Simulation summary

Within PBEsol, Ir2MnGa in P4/mmm is found to have a ΔE_f of -0.2 eV atom⁻¹.
Within PET-OMat-S (machine-learned potential), Ni2CuAl in I4/mmm (+1% biaxial strain in the (001) plane) is found to have a lowest zone-centre optic mode frequency (negative when imaginary) of 186.9 cm-1.
orthorhombic La₂SSe₂ in Immm, orthorhombic was studied in M06-SX, where its calculated minimum direct energy gap equals 2.563 eV.
Within SevenNet-l3i5 (machine-learned potential), orthorhombic In₂Cu₄CaBa in Pmm2, orthorhombic is found to have a transverse wave speed c_T in a polycrystalline solid of 1.313 km s⁻¹ and a θ_D^el of 157.8 K.
Within r2SCAN, monoclinic BiHgZn₂I₃ in Pm, monoclinic is found to have a ΔE_f of -0.4 eV atom⁻¹.
Within rVV10, monoclinic SnGeSe₄ in C2/m, monoclinic is found to have a shear modulus (VRH average) of 13.72 GPa, a Young's modulus (Voigt–Reuss–Hill average) of 36.59 GPa and a VRH Poisson's ratio of 0.334.
Within PBEsol, monoclinic TiLa₂MgO₆ in C2/m, monoclinic (+1.2% uniaxial strain along [001]) (remark: without LO-TO splitting) is found to have an ω_max(Γ) of 708 cm-1. As measured, unstrained TiLa2MgO6 (P21/c) has a highest zone-centre phonon of 722.2 cm⁻¹ (powder, Raman).
B4PAsSb2 in Pmm2 was studied in PBEsol, where its bulk modulus B_0 equals 126 GPa.
orthorhombic Sn₅Se₃Te₂ in Immm, orthorhombic was studied in PBEsol, where its V/N equals 28 Å³ per atom.
Within DD-RSH-CAM, cubic AlLaCl₆ in Fm3̄m, cubic (remark: doubtful: the k-points may have missed a band edge, or a crossing of bands) is found to have a calculated E_gap of 7.6 eV.
monoclinic Bi₂Ba₂O₂TeS₂ in C2/m, monoclinic was studied in PBEsol (remark: doubtful: the cell and its end members may not have kept one structure), where its E_mix (ref. Ba₂Bi₂O₂S₃ and Ba₂Bi₂O₂Te₃, both C2/m) equals 33.45 meV atom⁻¹.
Within r2SCAN, paraelectric barium monoaluminate (+5.4% shear strain between [1-100] and [0001]) is found to have a strain-induced change in total energy of 4.260 meV atom⁻¹ and a stress in shear of 1.819 GPa.